DFT results

compound; symmetry; case; method; remark; highest Γ-point phonon frequency [cm-1]; expt.
ordered Ga0.5In0.5Sb; P3m1; -; PBEsol; without LO-TO splitting; 204; -
Sr2PbZrO6; Fm-3m; -; r2SCAN; without LO-TO splitting; 808; -
cubic gallium(III) nitride; -; under biaxial strain of +0.8% in the (001) plane; PBEsol; without LO-TO splitting; 530; unstrained GaN (F-43m): highest zone-centre phonon 552 cm⁻¹
cuprite (dicopper oxide); -; under biaxial strain of -1.5% in the (001) plane; PET-OMat-S (machine-learned potential); without LO-TO splitting; 633; unstrained Cu2O (cuprite, Pn-3m): highest zone-centre phonon 605 cm⁻¹ (single crystal, infrared reflectance with Kramers-Kronig transformation)
PdCoSi; Pm; -; SevenNet-0 (machine-learned potential); without LO-TO splitting; 394; -
CuAlTi2O6; R3; -2.25% equibiaxial strain in (0001), other strain components zero; r2SCAN; without LO-TO splitting; 772; -
B2 ruthenium monoaluminide; -; -; PBEsol; without LO-TO splitting; 323; -
Y2GeSiO7; Cm; -; MACE-MPA-0 (machine-learned potential); without LO-TO splitting; 957; -
ordered Hg0.8Zn0.2Se; R3m; -; PET-MAD-S 1.6 (machine-learned potential); without LO-TO splitting; 216; -
Cd7Al; P4/mmm; -; PBE; without LO-TO splitting; 162; -
rocksalt hafnium monocarbide; Fm-3m; -; PBE; without LO-TO splitting; 426; -
ecandrewsite (zinc metatitanate); -; -; PBE; without LO-TO splitting; 671; -
ordered BaHf0.5Zr0.5O3; P4/mmm; under biaxial strain of -2.4% in the (110) plane; PBEsol; without LO-TO splitting; 823; -
YGaPSb; Pmm2; -; PBEsol; without LO-TO splitting; 299; -
cubic lanthanum aluminum oxide; -; under biaxial strain of +1.6% in the (001) plane; PBEsol; without LO-TO splitting; 715; -
B4PAs2Sb; R3m; -; GFN1-xTB (tight binding); without LO-TO splitting; 763; -
MgTl2As2; R-3m; with the lattice vectors of MgAl2As2; PET-MAD-S 1.6 (machine-learned potential); without LO-TO splitting; 278; -
ordered In0.75Ga0.25Se; I-42m; -; PBE; without LO-TO splitting; 244; -
Au7Cu3; C2; -; EAM (force field); without LO-TO splitting; 196; -
IrCu3; Fm-3m; with the lattice vectors of CoCu3; PET-OMat-S (machine-learned potential); without LO-TO splitting; 256; -
aluminium niobate (AlNbO4); P-4m2; -; SevenNet-l3i5 (machine-learned potential); without LO-TO splitting; 671; -
WNb2; P-3m1; under biaxial strain of +1% in the (0001) plane; r2SCAN; without LO-TO splitting; 215; -
CsCl-type MnPd; -; -; PBE; "not the ground state; without LO-TO splitting"; 196; -
InHgO; P4/mmm; -; PBEsol; without LO-TO splitting; 228; -